Computed values

At the GGA-PBEsol level, MgInAlO4 (space group R3m) (+1% uniaxial strain along [1-100]) (remark: without LO-TO splitting) shows a maximum zone-center phonon frequency (no LO-TO splitting) of 703 1/cm.

According to r²SCAN, tetragonal hafnium oxide (remark: without LO-TO splitting) has a maximum zone-center phonon frequency (no LO-TO splitting) of 676 1/cm. Experiment gives HfO2 (P21/c) a highest zone-centre phonon of 773 cm⁻¹ (Raman scattering).

At the GGA-PBEsol level, Ge3Si (space group P63mc) (-2.4% biaxial strain in the (0001) plane, other dimensions held) (remark: without LO-TO splitting) shows a maximum zone-center phonon frequency (no LO-TO splitting) of 420 1/cm.

According to PET-OMat-S (machine-learned potential), MgZn3O4 (space group Pmm2) (remark: without LO-TO splitting) has a maximum zone-center phonon frequency (no LO-TO splitting) of 532 1/cm.

At the MACE-MPA-0 (machine-learned potential) level, Na₂TaNbO₆ (sodium tantalum niobium oxide) (space group #15) (remark: without LO-TO splitting) shows a maximum zone-center phonon frequency (no LO-TO splitting) of 724 1/cm.

At the MACE-MPA-0 (machine-learned potential) level, hexagonal close-packed rhodium (remark: without LO-TO splitting) shows a maximum zone-center phonon frequency (no LO-TO splitting) of 222 1/cm.

According to GGA-PBEsol, ZrCrN₂ (zirconium chromium nitride) (space group #123) (remark: without LO-TO splitting) has a maximum zone-center phonon frequency (no LO-TO splitting) of 570 1/cm.

At the PET-MAD-S 1.6 (machine-learned potential) level, LaAl₃C₃ (lanthanum aluminum carbide) (space group #194) (remark: without LO-TO splitting) shows a maximum zone-center phonon frequency (no LO-TO splitting) of 772 1/cm.

According to SevenNet-l3i5 (machine-learned potential), Sr₂BiNbO₆ (strontium bismuth niobium oxide) (space group #25) (remark: without LO-TO splitting) has a maximum zone-center phonon frequency (no LO-TO splitting) of 742 1/cm.

At the MACE-MPA-0+D3(BJ) (machine-learned potential) level, BiTaC₂ (bismuth tantalum carbide) (space group #160) (remark: doubtful: it relaxed to a cell whose proportions differ from the given one's by over 8%; without LO-TO splitting) shows a maximum zone-center phonon frequency (no LO-TO splitting) of 487 1/cm.

At the GGA-PBEsol level, In₂GaAlO₆ (indium gallium aluminum oxide) (space group #146) (remark: without LO-TO splitting) shows a maximum zone-center phonon frequency (no LO-TO splitting) of 652 1/cm.

At the GGA-PBE level, Cu₂InAlO₄ (copper indium aluminum oxide) (space group #164) (remark: without LO-TO splitting) shows a maximum zone-center phonon frequency (no LO-TO splitting) of 719 1/cm.

At the EAM (force field) level, intermetallic FePt₃Pd₂ (space group #47) (remark: without LO-TO splitting) shows a maximum zone-center phonon frequency (no LO-TO splitting) of 225 1/cm.

According to Stillinger-Weber (force field), zinc-blende CdTe (space group F-43m) (+2.4% uniaxial strain along [001]) (remark: without LO-TO splitting) has a maximum zone-center phonon frequency (no LO-TO splitting) of 169 1/cm. As measured, unstrained CdTe (F-43m) has a highest zone-centre phonon of 141 cm⁻¹ (Raman scattering).

According to SevenNet-0 (machine-learned potential), C2 Hf1 Si1 (space group #186) (remark: without LO-TO splitting) has a maximum zone-center phonon frequency (no LO-TO splitting) of 794 1/cm.

According to PBE+D3(BJ), Sb4 Se1 Te5 (space group #12) (remark: without LO-TO splitting) has a maximum zone-center phonon frequency (no LO-TO splitting) of 174 1/cm.

At the MACE-MPA-0 (machine-learned potential) level, Mg₂PbSi (magnesium lead silicide) (space group #194) (remark: without LO-TO splitting) shows a maximum zone-center phonon frequency (no LO-TO splitting) of 223 1/cm.

At the SevenNet-l3i5 (machine-learned potential) level, a sheet of Ge2NI (remark: without LO-TO splitting) shows a maximum zone-center phonon frequency (no LO-TO splitting) of 490 1/cm.

At the PET-MAD-S 1.6 (machine-learned potential) level, Br1 P1 Sc2 (space group #123) (at 12 GPa) (remark: without LO-TO splitting) shows a maximum zone-center phonon frequency (no LO-TO splitting) of 268 1/cm.

According to PET-OMat-S (machine-learned potential), intermetallic AgIn (space group #123) (+1% biaxial strain in the (100) plane) (remark: without LO-TO splitting) has a maximum zone-center phonon frequency (no LO-TO splitting) of 114 1/cm.

At the PET-OMat-S (machine-learned potential) level, In5P3As2 (space group R3m) (remark: without LO-TO splitting) shows a maximum zone-center phonon frequency (no LO-TO splitting) of 308 1/cm.

At the GGA-PBEsol level, L12 LaPd₃ (space group #221) (-1% biaxial strain in the (001) plane) (remark: without LO-TO splitting) shows a maximum zone-center phonon frequency (no LO-TO splitting) of 166 1/cm.

According to r2SCAN+rVV10, HfSSe (space group C2/m) (+2.25% shear strain between [010] and [001]) (remark: without LO-TO splitting) has a maximum zone-center phonon frequency (no LO-TO splitting) of 315 1/cm.

According to MACE-MPA-0 (machine-learned potential), SnZn₃O₄ (tin zinc oxide) (space group #156) (remark: without LO-TO splitting) has a maximum zone-center phonon frequency (no LO-TO splitting) of 543 1/cm.